ordered Mg0.125Cd0.875Se0.5Te0.5 (P3m1), neutral Se vacancy (V_Se) (site 1 of 4), cell size N_atoms = 48
functional: r2SCAN0
calculated widest gap near the Fermi level: 2.010 eV
calculated gap between filled and empty levels: 2.010 eV

K3NaFe2O8 (P-3m1), Ru substituting for Fe, 1 in 6
functional: DD-RSH-CAM
remark: doubtful
calculated widest gap near the Fermi level: 3.736 eV

KPbF2Br (C2/c), Rb substituting for K, 1 in 6
functional: AM05
calculated widest gap near the Fermi level: 4.032 eV
calculated gap between filled and empty levels: 4.032 eV

AgCu2BiF8 (I422), Fe replacing Cu (Fe_Cu), 1/4 substitution
functional: HISS
remark: doubtful
calculated widest gap near the Fermi level: 2.983 eV

In4Ga2TeSe5 (P3m1), Zn replacing Ga (Zn_Ga) (next to 1 In and 3 Se), 1/6 substitution
functional: HSE06+D3(BJ)
calculated widest gap near the Fermi level: 0.778 eV
calculated gap between filled and empty levels: 0.000 eV
net spin moment of the cell: 1 μB
largest spin moment on one atom: 0.139 μB

In2AlP3 (C2)
functional: r2SCAN0
calculated widest gap near the Fermi level: 3.159 eV
calculated gap between filled and empty levels: 3.159 eV

MgGeAs2 (I-42d), Zn replacing Mg (Zn_Mg), 1/8 substitution
functional: hybrid DFT (HSE06)
calculated widest gap near the Fermi level: 1.378 eV
calculated gap between filled and empty levels: 1.378 eV

ordered AlSCl0.5Br0.5 (Cm), N replacing S (N_S) (site 2 of 2), 1/12 substitution
functional: HSE06+D3(BJ)
calculated widest gap near the Fermi level: 2.909 eV
calculated gap between filled and empty levels: 1.476 eV
net spin moment of the cell: 1 μB
largest spin moment on one atom: 0.542 μB

Ba3W2O9 (R-3c)
functional: hybrid DFT (HSE06)
calculated widest gap near the Fermi level: 5.131 eV
calculated gap between filled and empty levels: 5.131 eV

Sr2Hf3O8 (C2/m)
functional: DFT-PBEsol
calculated widest gap near the Fermi level: 4.211 eV
calculated gap between filled and empty levels: 4.211 eV

1T-TiS2, Si replacing Ti (Si_Ti), 1/9 substitution
functional: r2SCAN50
calculated widest gap near the Fermi level: 2.814 eV
calculated gap between filled and empty levels: 2.814 eV
experimental value: undoped TiS2 (C6, P-3m1): optical gap 0.7 eV (298 K, Ti1+xS2, x near 0)

RbKAgP (Amm2), neutral Ag on the Rb site (Ag_Rb), cell size N_atoms = 32
functional: optPBE-vdW
calculated widest gap near the Fermi level: 0.851 eV
calculated gap between filled and empty levels: 0.851 eV

SnSb2Te4 (R-3m), Se replacing Te (Se_Te) (3-fold site), 1/16 substitution
functional: hybrid DFT (HSE06)
calculated widest gap near the Fermi level: 0.565 eV
calculated gap between filled and empty levels: 0.565 eV

SiO2 (Ibam), Cd replacing Si (Cd_Si) (site 2 of 2), doped with 16.7% cadmium
functional: DFT (r2SCAN)
calculated widest gap near the Fermi level: 3.625 eV
calculated gap between filled and empty levels: 0.082 eV
experimental value: undoped SiO2 (amorphous, fused silica): band gap 8.9 eV

In4Se3S (Pmm2), Ge substituting for In (site 4 of 4), 1 in 16
functional: RS-DDH
remark: doubtful
calculated widest gap near the Fermi level: 0.238 eV
net spin moment of the cell: 0.500 μB
largest spin moment on one atom: 0.076 μB

RbNaTa2O6 (P4/mmm)
functional: DFT-PBEsol
calculated widest gap near the Fermi level: 2.158 eV
calculated gap between filled and empty levels: 2.158 eV

ordered Sn0.0625Si0.4375Ge0.5 (Amm2)
functional: hybrid DFT (HSE06)
calculated widest gap near the Fermi level: 0.976 eV
calculated gap between filled and empty levels: 0.976 eV

Ca2Ru3O8 (P1), Ir replacing Ru (Ir_Ru) (site 2 of 3), 1/6 substitution
functional: hybrid DFT (HSE06)
remark: doubtful: the run may have ended in a false, metastable or unconverged electronic or spin state
calculated widest gap near the Fermi level: 1.501 eV
calculated gap between filled and empty levels: 1.501 eV
net spin moment of the cell: 3 μB
largest spin moment on one atom: 0.963 μB

hexagonal CdTe
functional: v2-sregTM
calculated widest gap near the Fermi level: 1.082 eV
calculated gap between filled and empty levels: 1.082 eV
experimental value: CdTe (P63mc): band gap 1.47 eV (film, UV-Vis absorption)

Sr2BiNbO6 (R3), neutral O interstitial, 30-atom cell
functional: RS-DDH
remark: doubtful
calculated widest gap near the Fermi level: 1.778 eV

Sr2CaSnTe4 (P2/m), Pb substituting for Sn, 1 in 4
functional: GW (G0W0 from r2SCAN)
calculated widest gap near the Fermi level: 2.535 eV
calculated gap between filled and empty levels: 2.535 eV

BiSbSeTe2, free-standing 2D crystal
functional: hybrid DFT (HSE06)
calculated widest gap near the Fermi level: 1.047 eV
calculated gap between filled and empty levels: 1.047 eV

Ba2P7Br (P21/m), neutral P interstitial, 40-atom cell
functional: hybrid DFT (HSE06)
calculated widest gap near the Fermi level: 1.491 eV
calculated gap between filled and empty levels: 0.000 eV

gamma-PbGe4O9, neutral O vacancy (V_O) (site 2 of 5), cell size N_atoms = 28
functional: DFT (r2SCAN)
calculated widest gap near the Fermi level: 2.765 eV
calculated gap between filled and empty levels: 2.765 eV

Sr2TlInI6 (R3), neutral Sr vacancy (site 1 of 2), 30-atom cell
functional: DFT (r2SCAN)
remark: doubtful
calculated widest gap near the Fermi level: 1.893 eV

TeSO4 (Cc), Cl replacing O (Cl_O) (site 2 of 4), 1/16 substitution
functional: hybrid DFT (HSE06)
calculated widest gap near the Fermi level: 2.233 eV
calculated gap between filled and empty levels: 2.233 eV
net spin moment of the cell: 1 μB
largest spin moment on one atom: 0.187 μB

Ca4Bi2O (I4/mmm), Se replacing O (Se_O), 1/5 substitution
functional: r2SCANh
calculated widest gap near the Fermi level: 1.706 eV
calculated gap between filled and empty levels: 1.706 eV

SrSnO3 (Imma), vanadium replacing Sn, 1/6 substitution
functional: WC
calculated widest gap near the Fermi level: 1.845 eV
calculated gap between filled and empty levels: 0.064 eV
experimental value: undoped SrSnO3 (orthorhombic perovskite, Pnma): band gap 4.27 eV (indirect)

B-Nb2O5 (C2/c)
functional: TPSSh
calculated widest gap near the Fermi level: 3.635 eV
calculated gap between filled and empty levels: 3.635 eV
experimental value: Nb2O5 (phase not stated): band gap 3.4 eV (approximate)

PbCd5S3Se3 (Cm), neutral Li interstitial (Li_i), cell size N_atoms = 36
functional: r2SCAN+rVV10
remark: doubtful: the moment doesn't fit the electron count, so bands are partly filled on this k-mesh
calculated widest gap near the Fermi level: 1.085 eV
calculated gap between filled and empty levels: 0.000 eV

MnAlF5 (Cmcm), Ge replacing Al (Ge_Al), 1/6 substitution
functional: hybrid DFT (HSE06)
remark: doubtful: the run may have ended in a false, metastable or unconverged electronic or spin state
calculated widest gap near the Fermi level: 2.093 eV
calculated gap between filled and empty levels: 1.691 eV
net spin moment of the cell: 29 μB

NaSrCuF6 (P312), neutral Cu interstitial, 27-atom cell
functional: DD-r2SCANH
remark: doubtful
calculated widest gap near the Fermi level: 4.569 eV